First-principles data

FeNiTe2 [P-3m1], -4.5% biaxial strain in the (10-10) plane | PBE | near-Fermi-level density of states (DOS, window half-width ≈ 0.2 eV): 0.876 states/eV per atom | average Fermi velocity: 3.252 10⁵ m/s
CoMnP [P-62m], started as Amm2 | PBE | near-Fermi-level density of states (DOS, window half-width ≈ 0.2 eV): 0.588 states/eV per atom | spin polarisation of the electronic states near the Fermi level: -18.15 % | max. atomic spin moment ms: 2.537 Bohr magnetons
TiTaO4 [Cmmm] | revPBE | near-Fermi-level density of states (DOS, window half-width ≈ 0.2 eV): 0.503 states/eV per atom | spin polarisation of the electronic states near the Fermi level: 49.75 % | max. atomic spin moment ms: 0.395 Bohr magnetons
Zr2NbN3 [I4/mmm], +0.5% uniaxial strain along [001] | PBEsol | near-Fermi-level density of states (DOS, window half-width ≈ 0.2 eV): 0.403 states/eV per atom
PdPtGeSi [Pm], on the lattice of CoPtGeSi | r2SCAN | near-Fermi-level density of states (DOS, window half-width ≈ 0.2 eV): 0.212 states/eV per atom
Ga3AsSb2 [P3m1] | LDA (remark: doubtful) | near-Fermi-level density of states (DOS, window half-width ≈ 0.2 eV): 0.029 states/eV per atom
NbWN2Cl2 [Cm] | PBE+D3(BJ) | near-Fermi-level density of states (DOS, window half-width ≈ 0.2 eV): 0.303 states/eV per atom
CuSe [P63/mmc], started as NiAs type | PBE+D4 | near-Fermi-level density of states (DOS, window half-width ≈ 0.2 eV): 0.644 states/eV per atom | average Fermi velocity: 5.367 10⁵ m/s
CsCl-type ZrCu, -1.5% biaxial strain in the (001) plane | LDA | near-Fermi-level density of states (DOS, window half-width ≈ 0.2 eV): 1.264 states/eV per atom | average Fermi velocity: 3.262 10⁵ m/s | mean in-plane stress (negative in compression): -0.549 GPa
La2RuAlO6 [Fm-3m] | AM05 | near-Fermi-level density of states (DOS, window half-width ≈ 0.2 eV): 0.411 states/eV per atom
LiAuTaCl6 [R3] | LDA | near-Fermi-level density of states (DOS, window half-width ≈ 0.2 eV): 0.613 states/eV per atom
IrMoO5 [Amm2], +1.2% biaxial strain in the (001) plane | r2SCAN | near-Fermi-level density of states (DOS, window half-width ≈ 0.2 eV): 0.259 states/eV per atom | total energy per atom referenced to zero strain: 6.117 meV per atom | mean in-plane stress (negative in compression): 6.429 GPa
tetragonal LaC2 [I4/mmm], +1.6% uniaxial strain along [001], other dimensions held | PBE | near-Fermi-level density of states (DOS, window half-width ≈ 0.2 eV): 0.362 states/eV per atom | average Fermi velocity: 6.922 10⁵ m/s | total energy per atom referenced to zero strain: 4.349 meV per atom | stress along the uniaxial loading direction (positive for tension): 4.883 GPa
CoZnSi2As2 [R3m] | r2SCAN | near-Fermi-level density of states (DOS, window half-width ≈ 0.2 eV): 0.434 states/eV per atom
Co2HfSi2 [I4/mmm] | PBEsol | near-Fermi-level density of states (DOS, window half-width ≈ 0.2 eV): 0.493 states/eV per atom
Ba2TiTaO6 [P4/mmm] | SCAN | near-Fermi-level density of states (DOS, window half-width ≈ 0.2 eV): 0.226 states/eV per atom
TaSnS4, 2D sheet | PBE | near-Fermi-level density of states (DOS, window half-width ≈ 0.2 eV): 0.426 states/eV per atom
ZrN [P63/mmc], +1% uniaxial strain along [0001] | PBEsol | near-Fermi-level density of states (DOS, window half-width ≈ 0.2 eV): 0.275 states/eV per atom | total energy per atom referenced to zero strain: 1.872 meV per atom | stress along the uniaxial loading direction (positive for tension): 4.831 GPa
AgCu2Sn [F-43m], on the lattice of AgCu2Ga | PBEsol | near-Fermi-level density of states (DOS, window half-width ≈ 0.2 eV): 0.197 states/eV per atom | average Fermi velocity: 13.21 10⁵ m/s
Nd2CuO4 [I4/mmm], -0.75% biaxial strain in the (001) plane | r2SCAN | near-Fermi-level density of states (DOS, window half-width ≈ 0.2 eV): 1.251 states/eV per atom | spin polarisation of the electronic states near the Fermi level: 93.66 % | max. atomic spin moment ms: 2.821 Bohr magnetons | total energy per atom referenced to zero strain: 1.881 meV per atom | mean in-plane stress (negative in compression): -3.078 GPa; vs expt.: unstrained Nd2CuO4 (I4/mmm): ordered moment 1.3 μB (for Nd, 0.4 K, neutron diffraction)
Ca2HgSb [Fm-3m] | PBE | near-Fermi-level density of states (DOS, window half-width ≈ 0.2 eV): 0.755 states/eV per atom | average Fermi velocity: 5.610 10⁵ m/s
K2ReF4Cl2 [P4/mmm], at 3 GPa | PBE (remark: doubtful) | near-Fermi-level density of states (DOS, window half-width ≈ 0.2 eV): 0.415 states/eV per atom
FeCo2 [R3m] | vdW-DF2 | near-Fermi-level density of states (DOS, window half-width ≈ 0.2 eV): 0.981 states/eV per atom | spin polarisation of the electronic states near the Fermi level: -40.02 % | max. atomic spin moment ms: 2.689 Bohr magnetons
Na2GeSnO4 [P-6m2] | PBE+D3(BJ) | near-Fermi-level density of states (DOS, window half-width ≈ 0.2 eV): 0.036 states/eV per atom